Calculated properties

tetragonal KNa2ZnH5 (I4/mcm) | DFT (r2SCAN) | computed minimum direct energy gap 4.00 eV
rhombohedral Na4Ba3V4O15 (R-3m) | r²SCAN+U | volumetric mass density 3.61 g/cm³ | energy relative to the most stable decomposition products 84 meV/atom
KRuO2F (I41/a) | DFT (r2SCAN) | volume 14.3 Å3/atom
orthorhombic TiPdSi (Pnma) | DFT (r2SCAN) | modulus of elasticity in shear 94 GPa | Young's modulus E 241 GPa
tetragonal SrMnCl4 (I41/a) | r²SCAN+U, quasi-harmonic to first order | orientation-averaged CLTE at 300 K calculated with r²SCAN+U 14.9 ppm/K | mean α_L (r²SCAN+U, 300–1000 K) 15.5 ppm/K | r2SCAN+U Grüneisen parameter γ at 300 K 1.03
double perovskite Ba2LuTaO6 | G0W0@r²SCAN | smallest direct quasiparticle gap from G0W0 on top of r2SCAN 5.53 eV | difference between the direct and fundamental band gaps (G0W0 from r2SCAN) 0.03 eV
trigonal Mg2CdSb2 (P3m1) | r²SCAN+rVV10 | heat of formation -0.34 eV per atom
orthorhombic LuWN3 (Pna21) | r²SCAN+rVV10 | heat of formation -1.23 eV per atom
cubic Li6PdSn (Fm-3m) | DFT (r2SCAN) | volume 16.5 Å3/atom
orthorhombic LaVO2N (P212121) | DFT-PBEsol (remark: the magnetic order is undecided) | maximum atomic magnetic moment μ_max 0.29 μ_B | volume magnetization μ_0M 0.00 T | absolute DOS spin polarization at E_F 0.0 % | energy advantage of parallel spin alignment over the best alternative arrangement -2 meV per magnetic atom
monoclinic Cd2CrVO6 (P21/c) | r²SCAN+U | heat of formation -1.93 eV per atom
monoclinic LiNiO2 (C2) | DFT (r2SCAN) | heat of formation -1.55 eV per atom; vs experiment: LiNiO2 (R-3m): formation enthalpy -593.2 kJ/mol (powder, 298 K, high-temperature oxide melt drop solution calorimetry)